Simulation summary

Task: estimate the r2SCAN+rVV10 result for orthorhombic CdAl₂Te₄ (Pmm2) (temperature: 300).
Answer: lattice thermal conductivity along c at 300 K by the Boltzmann equation in r2SCAN 1.79 W/(m K)

Task: estimate the DFT (r2SCAN) result for paracostibite (CoSbS) (temperature: 300).
Answer: lattice thermal conductivity along c at 300 K by the Boltzmann equation in r2SCAN 12.69 W/(m K)
In experiments on it, the thermal conductivity is 7.86 W/(m K) (polycrystal, 98% dense, 300 K, laser flash with DSC heat capacity).